Calculated properties

Q: What does MACE-MPA-0 (machine-learned potential) give for Li8S3O [Pm-3m, No. 221]?
A: The E_f is -1.40 eV atom⁻¹.

Q: What does PBE give for CuAu-type GaInP2 (under biaxial strain of +1% in the (001) plane)?
A: The atomic volume is 23.8 Å3/atom.

Q: What does PBE0 give for perovskite TiHgO3 [R-3c, No. 167]?
A: The theoretical direct band gap is 3.620 eV.

Task: estimate the PBEsol result for WTaC2 [Pmm2, No. 25] (under biaxial strain of +2% in the (001) plane).
Answer: electronic DOS in a window of about ±0.2 eV centered on the Fermi energy 0.633 states/eV per atom and Fermi-surface average of vF 3.664 10⁵ m/s

Q: What does PBEsol give for VMgPCl [P4/mmm, No. 123] (under biaxial strain of -2.25% in the (001) plane)?
A: The maximum site-projected spin moment is 2.468 μB.

Task: estimate the PBEsol result for EuTe [Fm-3m, No. 225] (uniaxially strained by +1% along [111]).
Answer: Fermi-surface average of vF 1.554 10⁵ m/s, maximum site-projected spin moment 6.600 μB, strain energy 0.349 meV per atom and uniaxial stress (tension positive) 0.423 GPa
Experiment gives unstrained EuTe (NaCl type, Fm-3m) an ordered moment of 6.94 μB (for Eu, extrapolated to 0 K).

Task: estimate the PBEsol result for NiPtFe2 [R-3m, No. 166].
Answer: net magnetization 1.59 Bohr magnetons per atom

Q: What does r2SCAN+SOC give for NaICl2 [R-3m, No. 166]?
A: The theoretical direct band gap is 2.408 eV.

Task: estimate the PBE result for Fe8Co5Pd3 [Cmm2] (+1.5% biaxial strain in the (001) plane).
Answer: electronic DOS in a window of about ±0.4 eV centered on the Fermi energy 0.845 states/eV per atom, spin polarization ratio near the Fermi energy -64.22 %, maximum site-projected spin moment 2.899 μB, strain energy 4.454 meV per atom and mean in-plane stress σ∥ (positive = tensile) 3.821 GPa

Task: estimate the PBEsol result for GaAlNP [P3m1].
Answer: E_f -0.41 eV atom⁻¹

Q: What does revPBE give for AlN (remark: without LO-TO splitting)?
A: The highest-frequency Γ mode without LO–TO splitting is 700 cm-1.
When AlN (F-43m) is measured, the highest zone-centre phonon is 646 cm⁻¹ (film, infrared spectroscopic ellipsometry).

Q: What does PET-MAD-S 1.6 (machine-learned potential) give for Zn8S2Se3Te3 [Pm]?
A: The wavenumber of the lowest-lying optical phonon at the Brillouin zone centre (negative if imaginary) is 39.64 cm-1.

Task: estimate the PET-MAD-S 1.6+D3(BJ) (machine-learned potential) result for Sb2SSeTe [R3m, No. 160] (under biaxial strain of -2.25% in the (0001) plane).
Answer: strain energy 6.914 meV per atom and mean in-plane stress σ∥ (positive = tensile) -1.789 GPa

Task: estimate the WC result for LaH2F [P6/mmm] (-2% uniaxial strain along [11-20]).
Answer: theoretical direct band gap 2.175 eV

Q: What does MACE-MPA-0 (machine-learned potential) give for Pb5SnC4Ge2 [P3m1, No. 156] (pressure: 2 GPa)?
A: The atomic volume is 21.3 Å3/atom.

Task: estimate the PBEsol result for Fe2GaSi [P-6m2].
Answer: volumetric mass density 6.515 g cm⁻³, average nearest-neighbor distance ⟨dNN⟩ 2.381 Å, length of lattice vector a 4.897 Å, c lattice constant 7.713 Å and avg. NN distance at the Ga site (6 neighbors) 2.443 Å

Task: estimate the r2SCAN result for RbThCuS3 [Cmcm].
Answer: conduction-band effective mass 1.05 m0

Task: estimate the PBE result for Ti2Zr3Pb5O15 [R3m, No. 160].
Answer: hole effective mass (harmonic mean over directions) 0.807 m0

Task: estimate the PET-MAD-S 1.6 (machine-learned potential) result for Pb2GeSi5 [Cm] (on the lattice of Sn2GeSi5).
Answer: wavenumber of the lowest-lying optical phonon at the Brillouin zone centre (negative if imaginary) 42.40 cm-1

Task: estimate the PBE result for Cu5Ag2Co [P3m1, No. 156] (uniaxially strained by -1.5% along [1-100]).
Answer: net magnetization 0.20 Bohr magnetons per atom

Task: estimate the r2SCAN+rVV10 result for ZrSi [Fm-3m].
Answer: electronic DOS in a window of about ±0.2 eV centered on the Fermi energy 0.219 states/eV per atom, Fermi-surface average of vF 4.686 10⁵ m/s, polycrystalline shear modulus in the Voigt-Reuss-Hill approximation 50.37 GPa, Young's modulus E in the Hill approximation 132.3 GPa, single-crystal elastic constant C11 270.6 GPa and single-crystal elastic constant C12 41.89 GPa

Q: What does r2SCAN+rVV10 give for PbSb4Te7 [P-3m1, No. 164]?
A: The atomic volume is 32.9 Å3/atom.

Task: estimate the SCAN result for simple cubic Bi [Pm-3m, No. 221].
Answer: atomic volume 33.6 Å3/atom
In experiments on Bi (R-3m), the volume is 35.38 Å³/atom (diffraction).

Task: estimate the HSEsol result for ZnMnCd2Te4 [Cm, No. 8].
Answer: maximum site-projected spin moment 4.497 μB